First-principles data

Formula, Symmetry, System, Functional, Remark, Result, expt.
rock-salt NaCl, -, -, DFT-r2SCAN, -, ρ_calc 2.218 g/cc; mean nearest-neighbour distance 2.797 Å; a-axis lattice constant 5.594 Å; mean distance d_avg of the 6 nearest atoms from the Na site 2.797 Å, "density 2.17 g/cm³ (halite, from specific gravity), a = 5.64 Å (cubic)"
Zn3Cu5O8, P4mm, -, PBE+D3(BJ), -, ρ_calc 5.448 g/cc; mean nearest-neighbour distance 1.963 Å; a-axis lattice constant 3.874 Å; c-axis lattice parameter 13.04 Å; mean distance d_avg of the 4 nearest atoms from the Cu site 1.954 Å, -
orthorhombic MnFeRuNi5, Pmm2, -, DFT-PBEsol, -, ρ_calc 9.499 g/cc; mean nearest-neighbour distance 2.466 Å; a-axis lattice constant 3.524 Å; b-axis length 3.582 Å; c-axis lattice parameter 6.999 Å; mean distance d_avg of the 12 nearest atoms from the Ru site 2.516 Å, -
rhombohedral GaInO3, R-3, -, DFT-PBEsol, -, ρ_calc 6.896 g/cc; mean nearest-neighbour distance 1.988 Å; a-axis lattice constant 5.242 Å; c-axis lattice parameter 14.12 Å; mean distance d_avg of the 6 nearest atoms from the In site 2.194 Å, -
tetragonal ZrCrN2, P4/mmm, -, DFT-PBEsol, -, ρ_calc 6.751 g/cc; mean nearest-neighbour distance 2.178 Å; a-axis lattice constant 3.110 Å; c-axis lattice parameter 4.355 Å; mean distance d_avg of the 6 nearest atoms from the Cr site 2.192 Å, -
tetragonal Au4TiS4, I-42m, -, DFT-PBEsol, -, ρ_calc 8.464 g/cc; mean nearest-neighbour distance 2.419 Å; a-axis lattice constant 5.829 Å; c-axis lattice parameter 11.13 Å; mean distance d_avg of the 4 nearest atoms from the Au site 2.490 Å, -
monoclinic indium metal (In), C2/m, -, DFT-PBE, -, ρ_calc 6.861 g/cc; mean nearest-neighbour distance 3.199 Å; a-axis lattice constant 3.429 Å; b-axis length 5.672 Å; c-axis lattice parameter 3.199 Å; cell angle beta (conventional cell) 116.7 degrees, "In (face-centred tetragonal, I4/mmm): density 7.3 g/cm³ (293.2 K)"
tetragonal HfGe3, I4/mmm, -, DFT-r2SCAN, -, ρ_calc 8.947 g/cc; mean nearest-neighbour distance 2.713 Å; a-axis lattice constant 3.789 Å; c-axis lattice parameter 20.50 Å; mean distance d_avg of the 12 nearest atoms from the Ge site 3.028 Å, -
CrB-type calcium monosilicide, -, -, DFT-PBE, -, ρ_calc 2.377 g/cc; mean nearest-neighbour distance 2.769 Å; a-axis lattice constant 4.543 Å; b-axis length 10.75 Å; c-axis lattice parameter 3.900 Å; mean distance d_avg of the 15 nearest atoms from the Ca site 3.474 Å, "density 2.39 g/cm³, a = 4.59, b = 10.795, c = 3.91 Å (diffraction, on the paper's own axes)"
cubic iron(II) aluminate (FeAl2O4), Fd-3m, -2% uniaxial strain along [110], DFT-PBE, -, ρ_calc 4.208 g/cc; mean nearest-neighbour distance 1.934 Å; minimum first-shell distance around Al 1.920 Å; maximum first-shell bond length around aluminum 1.949 Å; ⟨ε⊥⟩ 0.631 %, "unstrained FeAl2O4 (hercynite, Fd-3m): density 4.258 g/cm³ (298 K, X-ray cell volume)"
tetragonal CuCo2O3, I4/mmm, -, DFT-PBE, not the ground state, ρ_calc 6.446 g/cc; mean nearest-neighbour distance 2.030 Å; a-axis lattice constant 2.865 Å; c-axis lattice parameter 14.39 Å; mean distance d_avg of the 6 nearest atoms from the Co site 2.130 Å, -
LaYN2, P4/mmm, -, DFT (LDA), -, ρ_calc 6.649 g/cc; mean nearest-neighbour distance 2.517 Å; a-axis lattice constant 3.560 Å; c-axis lattice parameter 5.041 Å; mean distance d_avg of the 6 nearest atoms from the Y site 2.518 Å, -
tetragonal W2RuAl5, P4/mmm, -, DFT-PBEsol, -, ρ_calc 8.515 g/cc; mean nearest-neighbour distance 2.684 Å; a-axis lattice constant 3.795 Å; c-axis lattice parameter 8.173 Å; mean distance d_avg of the 12 nearest atoms from the Ru site 2.727 Å, -
AlB3N2Sb2, Pmm2, -, rev-vdW-DF2, -, ρ_calc 4.568 g/cc; mean nearest-neighbour distance 1.698 Å; a-axis lattice constant 3.412 Å; b-axis length 6.006 Å; c-axis lattice parameter 5.870 Å; mean first-shell distance ⟨R⟩ for the Sb site 2.212 Å, -
triclinic Sn2Sb2Te5, P-1, P-1 order with 50% unlike pairs, DFT-PBEsol, -, ρ_calc 6.359 g/cc; mean nearest-neighbour distance 2.980 Å; a-axis lattice constant 7.530 Å; b-axis length 7.561 Å; c-axis lattice parameter 11.52 Å, -
tetragonal strontium titanium oxide (SrTiO3), P4mm, -, DFT-PBEsol, -, ρ_calc 5.180 g/cc; mean nearest-neighbour distance 2.073 Å; a-axis lattice constant 3.885 Å; c-axis lattice parameter 3.897 Å; mean distance d_avg of the 8 nearest atoms from the Sr site 2.728 Å, "SrTiO3 (tausonite, cubic perovskite, Pm-3m): density 5.12 g/cm³"
monoclinic TiSi3O8, C2, -, DFT-PBEsol, -, ρ_calc 2.067 g/cc; mean nearest-neighbour distance 1.635 Å; a-axis lattice constant 7.474 Å; b-axis length 7.515 Å; c-axis lattice parameter 7.442 Å; cell angle beta (conventional cell) 90.17 degrees, -
V2WMoSe8, P-6m2, -, rev-vdW-DF2, -, ρ_calc 6.907 g/cc; mean nearest-neighbour distance 2.517 Å; a-axis lattice constant 3.311 Å; c-axis lattice parameter 25.66 Å; mean distance d_avg of the 3 nearest atoms from the Se site 2.517 Å, -
cubic GdLaPd4, F-43m, +1% biaxial strain in the (001) plane, DFT-PBEsol, -, ρ_calc 10.53 g/cc; mean nearest-neighbour distance 2.851 Å; minimum first-shell distance around La 3.156 Å; maximum first-shell bond length around lanthanum 3.331 Å; (001) out-of-plane strain -1.291 %, -
rhombohedral PbHgS2, R3m, -, DFT-PBE, -, ρ_calc 6.269 g/cc; mean nearest-neighbour distance 2.680 Å; a-axis lattice constant 4.280 Å; c-axis lattice parameter 47.27 Å; mean distance d_avg of the 4 nearest atoms from the Hg site 2.611 Å, -
Pb4As2O, I4/mmm, -, DFT-PBEsol, -, ρ_calc 9.320 g/cc; mean nearest-neighbour distance 2.637 Å; a-axis lattice constant 4.782 Å; c-axis lattice parameter 15.50 Å; mean distance d_avg of the 2 nearest atoms from the Pb site 2.607 Å, -
trigonal AgCu2In, P3m1, -, DFT-PBE, -, ρ_calc 9.054 g/cc; mean nearest-neighbour distance 2.666 Å; a-axis lattice constant 4.475 Å; c-axis lattice parameter 11.10 Å; mean distance d_avg of the 14 nearest atoms from the In site 2.945 Å, -
cubic niobium(IV) carbide, -, -, DFT-PBEsol, -, ρ_calc 7.919 g/cc; mean nearest-neighbour distance 2.224 Å; a-axis lattice constant 4.448 Å; mean distance d_avg of the 6 nearest atoms from the Nb site 2.224 Å, "density 7.82 g/cm³ (cubic, 298 K), a = 4.461 Å (γ, fcc (rock-salt))"
rhombohedral GeSc2Se2Te2, R3m, -, DFT-PBEsol, -, ρ_calc 5.062 g/cc; mean nearest-neighbour distance 2.669 Å; a-axis lattice constant 3.746 Å; c-axis lattice parameter 46.61 Å; mean distance d_avg of the 6 nearest atoms from the Sc site 3.206 Å, -